DFT results

Within GGA-PBEsol, Ni$_4$SnSiO$_8$ [F$\bar{4}$3m] (at 4 gigapascals) is found to have a lowest optical phonon at the zone centre (negative if imaginary) of 139.4 cm⁻¹.
Within r2SCANh, CsYSTe [R3m] is found to have a theoretical smallest direct gap of 2.810 eV.
Within DFT-LDA, CdZnSeTe [P3m1] ((0001) biaxial strain, ε = -4.5%) is found to have an energy relative to the unstrained cell of 33.25 meV/atom and a mean in-plane stress, positive in tension of -4.429 GPa.
InAl$_2$N$_3$ [Cmc2$_1$] was studied in GGA-PBEsol, where its volume equals 11.9 Å³/atom.
Within EAM (force field), Pt$_3$Cu$_5$ [R$\bar{3}$m] is found to have a lowest optical phonon at the zone centre (negative if imaginary) of 69.95 cm⁻¹.
Na$_2$MgHfTe$_4$ [P2/m] was studied in HISS, where its volume equals 28.9 Å³/atom.
Within r2SCAN+D3(BJ)-ATM, CdSnSiO$_5$ [C2/c] is found to have a formation energy of -2.20 eV/atom.
Within DFT-LDA, Ba$_2$ScHfO$_6$ [Fm$\bar{3}$m] is found to have a bulk modulus of 155 GPa.
Within MACE-MPA-0 (machine-learned potential), Fe$_2$AlSi [P4/mmm] ((100) biaxial strain, ε = -1.2%) (remark: without LO-TO splitting) is found to have a highest zone-center phonon frequency of 355 cm-1.
NbFe$_2$Ga [Fm$\bar{3}$m] (in the unit cell of VFe$_2$Ga) was studied in DFT-LDA, where its largest spin moment on one atom equals 0.000 μB.
Ti$_4$CoCu$_3$ [P4mm] was studied in HSE, where its formation energy equals -0.03 eV/atom.
Within GGA-PBEsol, In3GaAs3Sb [Pm] (+0.75% uniaxial strain along [001]) is found to have a theoretical band gap of 0.00 eV.
In the lab, Ag3AuSe2 (I4132) shows a band gap of 0.9 eV (powder, diffuse reflectance). Ag$_3$AuSe$_2$ [R32] was studied in DD-RSH-CAM, where its theoretical band gap equals 1.71 eV.
AgScSnS$_4$ [Imma] was studied in GGA-PBEsol, where its volume equals 21.6 Å³/atom.
Within GGA-PBEsol, thallium gallium disulfide [I4/mcm] is found to have a volume of 24.2 Å³/atom.
Within WC, Rb$_4$AuICl$_2$ [P2/m] is found to have a hole mass (harmonic mean over directions) of 1.943 m_e.
ZnYScAl [F$\bar{4}$3m] was studied in r²SCAN, where its electron-phonon coupling constant λ equals 0.250 and its electrons' mean free path at 300 K equals 6.573 nm.
Within r²SCAN, Ti$_4$GeC$_2$P [P$\bar{6}$m2] (remark: doubtful: the average over energy may be far from the value at the Fermi level itself, and can even change the other way) is found to have a density of states within about 0.2 eV of the Fermi level of 0.376 states/eV per atom.
Within MACE-MPA-0+D3(BJ) (machine-learned potential), BiAsSe$_3$ [R3m] (at 1 gigapascals) (remark: without LO-TO splitting) is found to have a highest zone-center phonon frequency of 230 cm-1.
Within GGA-PBEsol, MgZnSeTe [R3m] ((0001) biaxial strain, ε = +0.8%) is found to have a theoretical smallest direct gap of 1.529 eV.
CoRuPd$_2$Si$_2$ [P$\bar{4}$m2] was studied in PET-OMat-S (machine-learned potential), where its highest zone-centre vibration of the computed cell equals 414.4 cm⁻¹.
Zr2N2O [I4/mmm] was studied in WC, where its theoretical band gap equals 1.55 eV.
Within HSE, Cu$_2$CoBr$_4$ [I$\bar{4}$2m] is found to have a theoretical band gap of 2.78 eV.
SrCdZn$_2$In [Imm2] was studied in GGA-PBEsol, where its volume equals 22.9 Å³/atom.